According to PBEsol, the point defect S<sub>O</sub> (site 2 of 2) in tetragonal Ba<sub>2</sub>CaRuO<sub>6</sub> [I4/m] (1 out of 18) (remark: not the ground state; doubtful) has an electronic density of states near the Fermi level (within about 0.4 eV) of 0.412 states/eV per atom, a spin polarization near the Fermi level of 24.18 %, a net spin magnetic moment per cell of 2.457 μ_B and a maximum atom-resolved spin moment of 1.030 μ_B. According to r2SCAN+D3(BJ)-ATM, a neutral H interstitial in RbKI2O6 [Pm] (30-atom cell) has a theoretical largest E<sub>g</sub> near the Fermi energy of 2.999 eV and a theoretical highest occupied to lowest unoccupied eigenvalue gap of 2.999 eV. According to SOGGA, a neutral Pt vacancy (site 4 of 5) in Pt5S4Se5Te [P3m1] (45-atom cell, from the pure elements) (remark: doubtful: it includes the strain energy of another functional's geometry) has a formation enthalpy of 2.98 eV. At the PBEsol level, the point defect Cd<sub>Mg</sub> in hexagonal Mg<sub>3</sub>Ir<sub>2</sub>CuIn<sub>3</sub> [P-62m] (1 out of 9) shows an electronic density of states near the Fermi level (within about 0.4 eV) of 0.403 states/eV per atom. According to mBEEF, the neutral point defect v<sub>I</sub> in a sheet of cadmium iodide (36-atom cell, I-rich growth conditions) (remark: doubtful: it includes the strain energy of another functional's geometry) has a formation enthalpy of 2.58 eV. At the PBEsol level, the neutral point defect v<sub>Rh</sub> (5-fold site) in hexagonal MgRh<sub>6</sub>Si<sub>4</sub> [P-6m2] (vs. pure elements, 33 atoms/cell) shows a formation enthalpy of 2.34 eV. At the HSEsol+SOC level, a (1 0 0) slab of tetragonal HfNbAg [P4/nmm] (thickness t = 8.5 Å) shows an electron work function of 3.71 eV. At the r²SCAN level, Sr substituting for Ba in BaSbAs [P21/m] (1 in 8) shows a lattice constant a of 4.664 Å, a lattice parameter b of 4.317 Å, a cell parameter along the c axis of 9.860 Å, an avg. dopant–NN distance (10 neighbors) of 3.489 Å and a lattice volume change on a per-atom basis of -1.333 %. At the MACE-MPA-0 (machine-learned potential) level, a (1 0 0) slab of tetragonal Ir<sub>3</sub>Ni [I4/mmm] (thickness t = 3.7 Å) shows a γ<sub>surf</sub> of 2.40 J/m2. At the PBEsol level, the neutral point defect C<sub>i</sub> in hexagonal Sc<sub>8</sub>Te [P-62m] (27-atom cell, Te-rich growth conditions) shows a formation enthalpy of -1.27 eV. According to r2SCAN+D3(BJ)-ATM, the point defect Te<sub>I</sub> (site 3 of 3) in orthorhombic Ti<sub>2</sub>BrI<sub>5</sub> [Amm2] (1 out of 20) (remark: doubtful: the run may have ended in a false, metastable or unconverged electronic or spin state) has a net spin magnetic moment per cell of 7 μ_B and a maximum atom-resolved spin moment of 0.922 μ_B. At the r²SCAN level, the point defect Li<sub>Pd</sub> in B2 MnPd [Pm-3m] (1 out of 16) shows an electronic density of states near the Fermi level (within about 0.4 eV) of 0.483 states/eV per atom, a net spin magnetic moment per cell of 0.000 μ_B and a maximum atom-resolved spin moment of 4.295 μ_B. At the PBEsol level, NbPtCu [P-6m2] shows a c<sub>13</sub> of 107.9 GPa, a c<sub>33</sub> of 453.1 GPa, a c<sub>44</sub> of 56.55 GPa, a Hill-averaged Poisson ratio of 0.336, an aggregate compressional wave velocity V<sub>P</sub> of 5.088 km s⁻¹ and an aggregate shear-wave velocity V<sub>S</sub> of 2.531 km s⁻¹. According to WC, a (1 0 0) slab of orthorhombic Pb<sub>5</sub>Se<sub>2</sub>Te<sub>3</sub> [Immm] (thickness t = 8.9 Å) (remark: doubtful: it includes the strain energy of another functional's geometry) has a γ<sub>surf</sub> of 0.38 J/m2. According to HISS, a (0 1 0) slab of monoclinic YO<sub>2</sub> [C2/m] (thickness t = 9.3 Å) has an ionization energy of 5.47 eV. According to PBEsol+D3(BJ), a (1 0 0) slab of orthorhombic KLi<sub>2</sub>As [Pmmn] (thickness t = 8.9 Å) has an electron affinity of 2.73 eV. At the HISS+SOC level, a (0 1 0) slab of orthorhombic RbC [Pnma] (thickness t = 9.4 Å) shows a theoretical energy gap of 3.59 eV. At the PBEsol level, a (1 0 0) slab of tetragonal RuIr<sub>2</sub>Co [I4/mmm] (thickness t = 5.6 Å) (remark: doubtful) shows an electronic density of states near the Fermi level (within about 0.2 eV) of 1.566 states/eV per atom. According to HSE06, trigonal Hf<sub>3</sub>Zr<sub>3</sub>FeSe<sub>2</sub> [P31m] has an electronic density of states near the Fermi level (within about 0.4 eV) of 0.444 states/eV per atom. Measurements on undoped YTaO4 (C2/c) find an optical gap of 5.0 eV (single crystal, absorption edge from Tauc plots of polarized transmittance). At the HSE06 level, the point defect Bi<sub>Y</sub> in M-type yttrium tantalate (1 out of 8) shows a theoretical largest E<sub>g</sub> near the Fermi energy of 5.078 eV and a theoretical highest occupied to lowest unoccupied eigenvalue gap of 5.078 eV. At the PBEsol level, the point defect Zn<sub>Al</sub> (next to 6 Al, 2 Cu and 4 W) in orthorhombic W<sub>2</sub>RuCuAl<sub>4</sub> [Pmm2] (1 out of 16) (remark: doubtful: the cells may differ in a second way, such as a distortion that only some of them made, so their differences needn't come from the stated change) shows an electronic density of states near the Fermi level (within about 0.4 eV) of 0.537 states/eV per atom. At the PBEsol level, a (1 1 0) slab of cubic VMnFeGa [F-43m] (thickness t = 6.0 Å) (remark: doubtful) shows an electronic density of states near the Fermi level (within about 0.2 eV) of 0.895 states/eV per atom, a spin polarization near the Fermi level of -37.08 % and a maximum atom-resolved spin moment of 2.744 μ_B. At the r2SCAN+SOC level, Y4ScAu5 [P4/mmm] shows an electronic density of states near the Fermi level (within about 0.2 eV) of 0.530 states/eV per atom. According to rev-vdW-DF2, a two-dimensional structure of rhombohedral TaBSe [R-3m] (number of layers: 1) (remark: doubtful) has an electron work function of 4.84 eV. At the r²SCAN level, the point defect Ni<sub>Cr</sub> in rhombohedral Y<sub>2</sub>CrFe [R3m] (1 out of 7) shows a lattice constant a of 3.742 Å, a cell parameter along the c axis of 22.30 Å, an avg. dopant–NN distance (3 neighbors) of 2.241 Å and a lattice volume change on a per-atom basis of -0.234 %. According to r2SCAN+D3(BJ)-ATM, a two-dimensional structure of orthorhombic Sn<sub>2</sub>Se<sub>3</sub>Te [Pmn2<sub>1</sub>] (2 layers thick) (remark: doubtful) has an electron affinity of 5.17 eV. At the HSE12s level, a (0001) slab of trigonal La<sub>2</sub>Pd<sub>6</sub>B [P-3m1] (thickness t = 10.6 Å) (remark: doubtful: it includes the strain energy of another functional's geometry) shows a γ<sub>surf</sub> of 0.80 J/m2. According to PBEsol, the (110) surface of Fe5Pt2PdNi2 [Pmmm] (6.4 Å film) has an electronic density of states near the Fermi level (within about 0.2 eV) of 0.830 states/eV per atom, a spin polarization near the Fermi level of -67.61 % and a maximum atom-resolved spin moment of 3.070 μ_B. According to r²SCAN, a (1 0 0) slab of tetragonal V<sub>4</sub>Co<sub>5</sub> [I4/mmm] (thickness t = 7.6 Å) has an average distance from each atom to its closest neighbor of 2.359 Å, a slab thickness between the outermost nuclei of 6.602 Å and a shortest interatomic distance d<sub>min</sub> of 2.331 Å. At the r²SCAN level, the (11-20) surface of SrNiAl2 [R3m] (8.4 Å film) shows a theoretical energy gap of 0.00 eV. At the r²SCAN level, BaIrZnIn [R3m] shows an electronic density of states near the Fermi level (within about 0.4 eV) of 0.557 states/eV per atom. According to r2SCAN+rVV10, a neutral Sn vacancy (site 1 of 3) in TiFe6Sn6 [P6/mmm] (39-atom cell, from the pure elements) (remark: not the ground state; doubtful: it includes the strain energy of another functional's geometry) has a formation enthalpy of 2.27 eV.